Calculated properties

[r²SCAN+D4] LiO2Sb in C2/c: lowest q = 0 optical phonon frequency ν_opt (minus sign if imaginary) = 115.3 cm-1, direction-averaged optical dielectric constant = 3.881, directionally averaged long-wavelength refractive index = 1.970
[r2SCAN] MoTa2V3 in R-3m: basal-plane ρe-ph at 300 K = 15.57 μΩ·cm, phonon-induced electrical resistivity in the c direction at 300 K = 12.55 μΩ·cm, λep = 0.128, electron mean free path λ (300 K) = 18.06 nm
[PBEsol] AuLiCu2 in P4/mmm: elastic tensor component C13 = 105.1 GPa, elastic tensor component C33 = 177.8 GPa, elastic tensor component C44 = 67.14 GPa, Drude ħω_p (rms average over x, y and z) = 7.108 eV, basal-plane Drude plasma energy ħω_p = 7.098 eV, c-axis unscreened plasma energy = 7.128 eV
[r2SCAN] NaO (sodium peroxide) in Cmce: calculated E_gap = 3.12 eV
[r²SCAN+SOC] Cu2Ga2SeTe3 in C2, -1.2% biaxial strain in the (001) plane: E_strained − E_unstrained = 2.279 meV/atom, mean in-plane stress σ∥ (positive = tensile) = -1.181 GPa
[LDA (VWN)] CN3Nb2W2 in P3m1: density of states N(E) averaged over approximately EF ± 0.2 eV = 0.261 states/eV per atom
[PET-OMat-S (machine-learned potential)] Al2PSb in P3m1, +1.5% uniaxial deformation along [11-20]: atomic volume = 25.4 Å³ per atom
[r²SCAN+SOC] GeTi in Cmcm: density of states N(E) averaged over approximately EF ± 0.2 eV = 0.473 states/eV per atom, average vF = 2.841 10⁵ m/s
[r²SCAN+rVV10] SnGe3Si6 in Imm2, +1.5% biaxial strain in the (100) plane: E_strained − E_unstrained = 5.815 meV/atom, mean in-plane stress σ∥ (positive = tensile) = 2.770 GPa
[PET-MAD-S 1.6+D3(BJ) (machine-learned potential)] alpha-PtO2 in P-3m1 (remark: without LO-TO splitting): ω_max(Γ) = 567 cm-1; vs expt.: highest zone-centre phonon 560 cm⁻¹ (α, Eg, highest of Raman-active modes only, Raman scattering)
[r²SCAN+rVV10] 1T-manganese dioxide in P-3m1: magnetic moment per atom = 1.00 Bohr magnetons per atom
[HSE06] Ag3Sb in Pmmn: density of states N(E) averaged over approximately EF ± 0.2 eV = 0.139 states/eV per atom
[r2SCAN] AcCs2LaS3Se in Pm (remark: doubtful): hole effective mass (harmonic mean over directions) = 0.834 m_0
[PBEsol] La3SrZn2 in P4/mmm: density of states N(E) averaged over approximately EF ± 0.2 eV = 1.248 states/eV per atom, Hill-averaged shear modulus GH = 18.71 GPa, Hill-averaged Young's modulus = 46.89 GPa, elastic tensor component C11 = 57.29 GPa, elastic tensor component C12 = 23.90 GPa, elastic tensor component C13 = 21.89 GPa
[LDA] NbRuZr in I4mm (remark: doubtful: it includes the strain energy of another functional's geometry): ΔEf = -0.29 eV per atom
[HSE06] NiPtF6 in R-3, +1.5% biaxial strain in the (10-10) plane: calculated E_gap = 4.38 eV
[r²SCAN+rVV10] Ba2CuNiO4 in C2/m, biaxial ε∥ = -3%, (001) plane: calculated E_gap = 0.97 eV
[r2SCAN] HfS6Se2TiZr2 in Cm (remark: doubtful: it includes the strain energy of another functional's geometry): ΔE_mix vs. Pm HfZrS3Se and Pm TiZrS3Se = 3.816 meV/atom
[HSE06+D3(BJ)] S3Se3Sn2Zr in P3m1: ΔEf = -0.89 eV per atom
[r2SCAN] GaSbSSe3 in P1 (remark: doubtful): hole effective mass (harmonic mean over directions) = 0.518 m_0
[EV93] AuBaBiSr in F-43m: conduction-band effective mass = 0.15 m_0
[r2SCAN] L12 LaSn3 in Pm-3m (remark: doubtful): λep = 1.188, electron mean free path λ (300 K) = 3.913 nm; vs expt.: electron–phonon coupling constant 0.8 (by McMillan's formula, experimental value quoted from Toxen et al.)
[r2SCAN] Ge2PdZr in P4/nmm, fixed ZrAuGe2 cell: electron-phonon resistivity at 300 K = 56.3 μΩ·cm
[r²SCAN+D3(BJ)] Ga2SeTe2 in Cm: ΔEf = -0.37 eV per atom
[rVV10] Ba3S4Sb2Te2 in R-3m: conduction-band effective mass = 0.21 m_0
[HSE06] CdMg3S3Se in R3m: calculated smallest direct gap = 3.257 eV
[r2SCAN] In3B3As2Sb4 in P3m1 (remark: without LO-TO splitting): ω_max(Γ) = 653 cm-1
[SevenNet-l3i5 (machine-learned potential)] NaScCdF6 in P3 (remark: without LO-TO splitting): ω_max(Γ) = 446 cm-1
[PBEsol] NbO6Ta2W in R3: density of states N(E) averaged over approximately EF ± 0.4 eV = 0.573 states/eV per atom, elastic tensor component C11 = 299.5 GPa, elastic tensor component C12 = 256.4 GPa, elastic tensor component C13 = 206.0 GPa, elastic tensor component C33 = 500.4 GPa, elastic tensor component C44 = 113.4 GPa
[r²SCAN+rVV10] Fe2HfMn2Si4Zr in C222: magnetic moment per atom = 0.97 Bohr magnetons per atom
[TM] RuCu2Al in F-43m: atomic volume = 12.4 Å³ per atom
[r²SCAN+SOC] GeTa5 in Cmmm: atomic volume = 17.5 Å³ per atom